First-principles data

Within DFT (r2SCAN), TiWVC2 (R3m) (+2.4% biaxial strain in the (0001) plane) is found to have an a-axis length of 3.083 angstrom, a c lattice constant of 20.95 angstrom, a calculated density of 8.859 g cm⁻³, a ⟨d_NN⟩ of 2.107 angstrom, a shortest W–X distance (X in the first shell) of 2.089 angstrom and a longest W bond length in the first coordination shell of 2.089 angstrom.
WMoS4 (Pm) (+0.75% biaxial strain in the (001) plane) was studied in PBE+D3(BJ), where its a-axis length equals 5.507 angstrom, its lattice constant b equals 3.179 angstrom, its c lattice constant equals 6.263 angstrom, its calculated density equals 6.464 g cm⁻³, its ⟨d_NN⟩ equals 2.406 angstrom and its shortest Mo–X distance (X in the first shell) equals 2.406 angstrom.
MgZn7S8 (P3m1) was studied in DFT-PBE, where its a-axis length equals 7.742 angstrom, its c lattice constant equals 6.335 angstrom, its calculated density equals 3.729 g cm⁻³ and its ⟨d_NN⟩ equals 2.363 angstrom.
SnSi2O6 (C222) was studied in DFT-PBEsol, where its a-axis length equals 5.240 angstrom, its lattice constant b equals 9.543 angstrom, its c lattice constant equals 5.884 angstrom, its calculated density equals 3.058 g cm⁻³ and its ⟨d_NN⟩ equals 1.661 angstrom.
Within DFT (r2SCAN), TaNbAsP (Imm2) (+1.6% uniaxial strain along [010]) is found to have an a-axis length of 3.346 angstrom, a lattice constant b of 3.469 angstrom, a c lattice constant of 11.52 angstrom, a calculated density of 9.430 g cm⁻³, a ⟨d_NN⟩ of 2.559 angstrom and a shortest Ta–X distance (X in the first shell) of 2.571 angstrom.
Zr2Mo5CrN8 (P2/m) was studied in DFT-PBEsol, where its a-axis length equals 4.955 angstrom, its lattice constant b equals 2.881 angstrom, its c lattice constant equals 11.30 angstrom, its calculated density equals 8.508 g cm⁻³, its ⟨d_NN⟩ equals 2.131 angstrom and its lattice angle β of the conventional cell equals 90.11 deg.
A two-dimensional crystal of PtAsF was studied in DFT-PBEsol, where its a-axis length equals 3.409 angstrom, its ⟨d_NN⟩ equals 2.332 angstrom, its distance between the outermost atomic planes equals 2.553 angstrom, its shortest Pt–X distance (X in the first shell) equals 2.303 angstrom and its longest Pt bond length in the first coordination shell equals 2.391 angstrom.
Within DFT-PBEsol, stishovite (silica) (P4_2/mnm) (-2.4% uniaxial strain along [110]) is found to have an a-axis length of 4.141 angstrom, a c lattice constant of 2.702 angstrom, a calculated density of 4.308 g cm⁻³, a ⟨d_NN⟩ of 1.767 angstrom, a shortest Si–X distance (X in the first shell) of 1.761 angstrom and a longest Si bond length in the first coordination shell of 1.806 angstrom. In the lab, unstrained SiO2 (stishovite, P42/mnm) shows a = 4.179, c = 2.665 Å (298 K, X-ray diffraction) and a density of 4.287 g/cm³.
Within r2SCAN+D3(BJ), germanium tetrabromide (GeBr4) (P2_1/c) (+4.5% biaxial strain in the (001) plane) is found to have an a-axis length of 10.59 angstrom, a lattice constant b of 7.047 angstrom, a c lattice constant of 10.04 angstrom, a calculated density of 3.567 g cm⁻³, a ⟨d_NN⟩ of 2.282 angstrom and a shortest Ge–X distance (X in the first shell) of 2.280 angstrom. Experimentally, GeBr4 (P21/c) has a = 10.183, b = 6.779, c = 10.292 Å (single crystal, 93 K, single-crystal X-ray diffraction, on the paper's own axes).
Within DFT-PBEsol, nickel (Ni) (+0.75% biaxial strain in the (111) plane) is found to have an a-axis length of 3.473 angstrom, a calculated density of 9.305 g cm⁻³, a ⟨d_NN⟩ of 2.446 angstrom, a shortest Ni–X distance (X in the first shell) of 2.446 angstrom, a longest Ni bond length in the first coordination shell of 2.466 angstrom and a lattice strain perpendicular to the (111) planes of -0.463 %. In the lab, unstrained Ni (Fm-3m) shows a = 3.52 Å. In the lab, unstrained Ni (fcc, Fm-3m) shows a density of 8.89 g/cm³.
SrAl2HfO6 (P4/mmm) (at 2 GPa) was studied in DFT-PBEsol, where its a-axis length equals 3.661 angstrom, its c lattice constant equals 7.337 angstrom, its calculated density equals 7.024 g cm⁻³, its ⟨d_NN⟩ equals 1.968 angstrom and its mean distance between the hafnium site and the 12 closest atoms equals 2.480 angstrom.
Within DFT-PBE, Mn6Ni6C (Fd-3m) is found to have an a-axis length of 10.65 angstrom.
Within DFT-PBEsol, BaPt5 (P6/mmm) (-0.5% biaxial strain in the (11-20) plane) is found to have an a-axis length of 5.519 angstrom, a c lattice constant of 4.275 angstrom, a calculated density of 16.30 g cm⁻³, a ⟨d_NN⟩ of 2.752 angstrom, a shortest Ba–X distance (X in the first shell) of 3.179 angstrom and a longest Ba bond length in the first coordination shell of 3.508 angstrom. In the lab, unstrained BaPt5 (CaCu5 type, P6/mmm) shows a density of 16.21 g/cm³ (X-ray density, X-ray powder diffraction). In the lab, unstrained BaPt5 (P6/mmm) shows a = 5.51, c = 4.34 Å (quoted from Pearson's handbooks).
Within DFT-PBE, MgZnO2 (Cm) (-1% uniaxial strain along [100]) is found to have an a-axis length of 11.75 angstrom, a lattice constant b of 3.312 angstrom, a c lattice constant of 7.762 angstrom, a calculated density of 4.134 g cm⁻³, a ⟨d_NN⟩ of 1.989 angstrom and a shortest Zn–X distance (X in the first shell) of 1.988 angstrom.
ErCo2Ni3In (Pnma) was studied in DFT-PBE, where its a-axis length equals 8.165 angstrom, its lattice constant b equals 4.712 angstrom and its c lattice constant equals 10.37 angstrom.
6H-cadmium iodide (P-3m1) (-1.5% biaxial strain in the (0001) plane) was studied in PBE+D3(BJ), where its a-axis length equals 4.177 angstrom, its c lattice constant equals 20.73 angstrom, its calculated density equals 5.822 g cm⁻³, its ⟨d_NN⟩ equals 2.985 angstrom, its shortest Cd–X distance (X in the first shell) equals 2.984 angstrom and its longest Cd bond length in the first coordination shell equals 2.985 angstrom. In experiments on unstrained CdI2 (P-3m1 polytype with c = 20.52 A), a = 4.24, c = 20.52 Å. In experiments on unstrained CdI2 (α, hexagonal), the density is 5.67 g/cm³ (303 K).